First-principles data

Calculations on HfTiSi2 in P21/c (2 + 2 superlattice) with DFT (r2SCAN) yield a density of states within about 0.4 eV of the Fermi level of 0.323 states/eV per atom. As measured, ZrN (NaCl type, Fm-3m) has a band gap of 0 eV (a metal, no gap). Calculations on ZrN in P6₃/mmc, no. 194 with RPBE yield a theoretical band gap of 0.00 eV. Calculations on Y2Au2SnGe in P3m1 (1 + 1 superlattice) with PET-OMat-S (machine-learned potential) yield a bulk modulus of 83 GPa. Calculations on Ti₅Nb in Cm, no. 8 with DFT (PBEsol) yield a density of states within about 0.4 eV of the Fermi level of 1.380 states/eV per atom. With PET-OMAD-S (machine-learned potential), we obtain for Ba4BiSb in I4mm (1 + 1 superlattice) a bulk modulus of 23 GPa. With HSE06@PBE, we obtain for a 2D slab of SnSb₂Te₄ a theoretical band gap of 0.83 eV. Calculations on Mg3Zn3SSe5 in Cm (2 + 2 superlattice) with DFT (PBEsol) yield an energy of formation of -0.95 eV per atom. As measured, TiSi (Pnma) has a formation enthalpy of -164.6 kJ/mol (298 K). With PET-OMat-S (machine-learned potential), we obtain for FeB-type TiSi an energy of formation of -0.77 eV per atom. With rev-vdW-DF2, we obtain for a sheet of LuTlPI (two layers, parallel, Tl over I) a theoretical band gap of 1.49 eV. Calculations on a 2D slab of BiSbSeTe₂ (bilayer, one layer rotated by 180°, Te directly above Sb) with PBEsol+D3 yield an electron affinity of 4.30 eV. Experimentally, CaSrSi (Pnma) has a = 8.108, b = 4.944, c = 9.17 Å (diffraction, on the paper's own axes). Calculations on CaSrSi in Pnma, no. 62 with DFT (PBE) yield a density of 2.799 g/cm³, a mean distance to the nearest neighbour of 3.091 Å, a lattice constant a of 7.563 Å, a lattice constant b of 5.090 Å, a lattice constant c of 9.602 Å and a mean distance from Sr to its 4 nearest neighbours of 3.182 Å. Calculations on a 2D slab of Bi₂Te₃ (bilayer, one layer rotated by 180°, Te directly above Te) with HSEsol yield an ionization potential of 5.53 eV. Calculations on ZrTi₂VSi₂Ge₂ in Pmm2, no. 25 (superlattice, 1/1 stacking) with RPBE yield a volume of 16.2 Å³ per atom. Calculations on Ta₃Nb₃Sb₂ in R32, no. 155 (superlattice, 1/1 stacking) with DFT (PBE) yield a density of 11.92 g/cm³, a mean distance to the nearest neighbour of 2.724 Å, a lattice constant a of 7.486 Å, a lattice constant c of 9.170 Å, a mean distance from Nb to its 14 nearest neighbours of 3.077 Å and a mean distance from Ta to its 14 nearest neighbours of 3.075 Å. With DFT (PBEsol), we obtain for GaZnSb in F4̄3m, no. 216 a volume of 22.6 Å³ per atom. With DFT (r2SCAN), we obtain for WVO₄ in Pnc2, no. 30 a net moment of 0.48 μB per atom. Calculations on BiSb in P21/m (4 + 4 superlattice) with DFT (PBE) yield a mean distance from Bi to its 3 nearest neighbours of 3.074 Å and a mean distance from Sb to its 3 nearest neighbours of 2.982 Å. Calculations on Zr₂SSe₃ in P3m1, no. 156 with SevenNet-l3i5+D3(BJ) (machine-learned potential) yield a volume of 24.0 Å³ per atom. Calculations on BInP₂ in P4̄m2, no. 115 with DFT (PBE) yield a shear modulus (Hill average) of 55.15 GPa, a Young's modulus (Hill average) of 138.1 GPa, an elastic constant C11 of 169.8 GPa, an elastic constant C12 of 32.19 GPa, an elastic constant C13 of 61.76 GPa and an elastic constant C33 of 192.2 GPa. With DFT (PBE), we obtain for InGaAl₄P₂As₄ in Pmm2, no. 25 (superlattice, 2/2 stacking) a volume of 23.5 Å³ per atom. Calculations on TiWV₂O₈ in P2, no. 3 (superlattice, 2/2 stacking) with DFT (r2SCAN) yield an energy of formation of -2.74 eV per atom. Calculations on a 2D slab of MoSTe (bilayer, parallel stacking, Te above a hollow site) with PBE+D3(BJ)-ATM (remark: doubtful) yield an electron affinity of 5.81 eV. Calculations on VMoN2 in P-3m1 with DFT (PBEsol) yield an energy of formation of -1.22 eV per atom. With revPBE+D3(BJ), we obtain for Ga₂PSb in Cm, no. 8 (remark: doubtful: the gap is so narrow that the bands may be crossed or inverted) a theoretical band gap of 0.10 eV.